DFT results

DFT-HSE06 run on ordered GeS0.25Te0.75 (R3m), ε_biax = +0.5% in the (0001) plane finished: calculated Eg^dir = 0.415 eV
CAM-B3LYP run on lithium tantalum sulfide LiTaS3 (Pnma), ε_biax = +1% in the (010) plane finished: calculated Eg^dir = 4.369 eV
DFT-HSE06 run on niobium oxide Nb2O5 (C2/m) (remark: doubtful: a label or description may not fit the structure that was computed) finished: calculated Eg^dir = 4.284 eV, hole effective mass mh* harmonically averaged over directions = 1.180 m0 [lab value: Nb2O5 (orthorhombic, Pbam): band gap 3.5 eV]
HSE06+D3 run on bcc Ar (Im-3m) finished: calculated Eg^dir = 10.15 eV [lab value: Ar (solid, Fm-3m): band gap 14.17 eV (Wannier exciton series limit, exciton absorption spectra)]
DD-r²SCANH run on K2TeO2F4 (I4/m), fixed Rb2TeO2F4 cell finished: calculated Eg^dir = 8.784 eV
GW (G0W0@HSE06) run on ZrCaSi2O7 (C2) finished: calculated Eg^dir = 7.895 eV
PBEsol+D3 run on 4H-ZnS finished: calculated Eg^dir = 2.232 eV [lab value: band gap 3.85 eV (4H)]
revPBE0 run on InGaAs2 (P3m1) finished: calculated Eg^dir = 1.027 eV [lab value: Ga0.5In0.5As (alloy, F-43m): band gap 0.72 eV (polycrystal, 300 K, direct, n = 5e16 to 2.5e18 cm-3, photoconductivity)]
HSE06+D3 run on C6HBr2N3O6 (C2) finished: calculated Eg^dir = 3.730 eV
CAM-B3LYP run on CuGaO2 (Pna21), -1.6% uniaxial strain along [001] finished: calculated Eg^dir = 4.487 eV, median optical transition energy = 11.85 eV [lab value: unstrained CuGaO2 (Pna21): band gap 1.47 eV (powder, diffuse reflectance absorption edge)]
HISS run on bismuth copper hafnium nitride BiCuHf2N4 (Cmcm) finished: calculated Eg^dir = 1.651 eV
HSE06@PBE run on ordered Sr0.75Ca0.25Se (Pm-3m), [110], [001] shear strain component = +3.38% finished: calculated Eg^dir = 3.006 eV
DFT-HSE06 run on zirconium titanium tin selenide ZrTiSnSe6 (P3m1) (remark: doubtful) finished: calculated Eg^dir = 1.034 eV
HISS run on C4H7I2NS2 (Cc), under 10 GPa finished: calculated Eg^dir = 3.478 eV, hole effective mass mh* harmonically averaged over directions = 1.534 m0
DFT (LDA) run on ordered IrI2.5Br0.5 (Cm) finished: calculated Eg^dir = 1.160 eV
DFT (LDA) run on HfOS (P2_13) finished: calculated Eg^dir = 3.392 eV
GW (G0W0@r²SCAN) run on S (C222_1) finished: calculated Eg^dir = 3.121 eV
DFT-r2SCAN run on MgY2Se4 (I-4), on the lattice of MgIn2Se4 finished: calculated Eg^dir = 2.854 eV
DFT (LDA) run on ZnGa2Se4 (Fd-3m), -4.5% uniaxial strain along [110] (remark: doubtful: the gap is so narrow that the bands may be crossed or inverted) finished: calculated Eg^dir = 0.299 eV [lab value: unstrained ZnGa2Se4 (defective stannite, I-42m): band gap 2.32 eV (single crystal, 298 K, optical absorption)]
DFT-PBEsol run on Al4In2As5Sb (P3m1) finished: calculated Eg^dir = 0.366 eV
HSEsol run on cesium mercury selenide Cs2HgSe2 (C2/m), ε_biax = -1.2% in the (001) plane finished: calculated Eg^dir = 2.600 eV [lab value: Cs2HgSe2 (Pbam): optical gap 3.0 eV (at an unstated temperature, by diffuse reflectance, on a powder)]
HSE06+D3(BJ) run on C16H11ClO (P1) finished: calculated Eg^dir = 3.053 eV, hole effective mass mh* harmonically averaged over directions = 2.582 m0
DD-PBE0 run on C22H18O2 (P-1), under 4 GPa finished: calculated Eg^dir = 3.959 eV
r²SCAN+D4 run on C6H9FO4 (P2_12_12_1), under 2 GPa finished: calculated Eg^dir = 4.583 eV